AlBN$_2$ [P3m1, no. 156], (0001) biaxial strain, ε = -0.8% by DFT-PBE -> calculated bandgap energy 4.05 eV
Pb$_2$TiSnO$_6$ [P4mm, no. 99], -1.2% uniaxial deformation along [001] by DFT-PBE -> calculated bandgap energy 2.24 eV
Al3As2Sb [P3m1], +1.5% shear strain between [11-20] and [1-100] by GW (G0W0@LDA) -> calculated bandgap energy 1.06 eV
ordered Sn$_{0.5}$Ge$_{0.5}$Se$_2$ [P$\bar{3}$m1, no. 164], (0001) biaxial strain, ε = +2% by r2SCAN+D3(BJ) -> calculated bandgap energy 0.15 eV
W$_4$N$_3$ [I4/mmm, no. 139] by LAK -> calculated bandgap energy 0.00 eV
pyrite-type magnesium ditelluride by HSE06@PBE -> calculated bandgap energy 1.69 eV
CdGe$_2$Br$_6$ [P$\bar{3}$m1, no. 164] by HSE06@PBE -> calculated bandgap energy 3.02 eV
Sr2BiTaO6 [I4/m] by DFT (r2SCAN) -> calculated bandgap energy 2.92 eV
Li$_2$Ni$_3$Ga [R$\bar{3}$m, no. 166], (10$\bar{1}$0) biaxial strain, ε = +2% by DFT-PBEsol -> calculated bandgap energy 0.00 eV
CaCdAsI [Pmm2, no. 25], +2% uniaxial deformation along [001] by PBE+D4 -> calculated bandgap energy 1.04 eV
Hg$_3$AsSe$_4$I, free-standing 2D crystal, biaxially strained in plane by +2% by DFT-PBEsol -> calculated bandgap energy 1.78 eV
PdNi$_3$Si$_4$ [Pm, no. 6], (001) biaxial strain, ε = -0.75% by DFT (r2SCAN) -> calculated bandgap energy 0.00 eV
bismuth disulfide [C2/m, no. 12] by DFT-PBEsol -> calculated bandgap energy 0.90 eV [measured: optical gap 1.1 eV (at an unstated temperature, by UV-Vis-NIR spectroscopy)]
zabuyelite (lithium carbonate) [C2/c, no. 15], (001) biaxial strain, ε = +0.8% by rev-vdW-DF2 -> calculated bandgap energy 4.99 eV [measured: unstrained Li2CO3 (C2/c): optical gap 7.5 eV (roughly, between 7.1 and 7.6 eV by the onset's assumed shape, at 295 K, by reflection electron energy loss spectroscopy)]
ZrZn$_2$ [Fd$\bar{3}$m, no. 227], fixed ZrFe$_2$ cell by WC -> calculated bandgap energy 0.00 eV [measured: unstrained ZrZn2 (Fd-3m): band gap 0 eV (a metal, no gap)]
MgZnGeSb2 [P-6m2], at 1.5 GPa by LAK -> calculated bandgap energy 0.00 eV
Hf$_2$W$_2$NbN$_5$ [Cm, no. 8], fixed Hf$_2$Ti$_2$NbN$_5$ cell by DFT (LDA) -> calculated bandgap energy 0.00 eV
corundum (alumina), 2 GPa by BLYP -> calculated bandgap energy 6.52 eV [measured: Al2O3 (α, R-3c) at ambient pressure: band gap 8.8 eV (direct)]
ScInAl$_2$O$_6$ [R3, no. 146], +2% (11$\bar{2}$0) biaxial strain, out-of-plane dimension fixed by DFT-PBEsol -> calculated bandgap energy 3.33 eV
wurtzite AlSb [P63mc] by WC -> calculated bandgap energy 0.97 eV [measured: AlSb (cubic, F-43m): band gap 1.62 eV (298 K)]
Na$_2$LaYO$_4$ [C2/m, no. 12] by GW (G0W0@PBE) -> calculated bandgap energy 5.59 eV
WTiMoS$_6$, free-standing 2D crystal, uniaxial strain of +0.5% in the sheet plane, transverse to the shortest primitive vector by optB86b-vdW -> calculated bandgap energy 0.29 eV
SnC$_3$ [P$\bar{6}$m2, no. 187] by DFT-PBE -> calculated bandgap energy 0.00 eV
ScNbPS$_2$ [R3m, no. 160] by optB88-vdW -> calculated bandgap energy 0.00 eV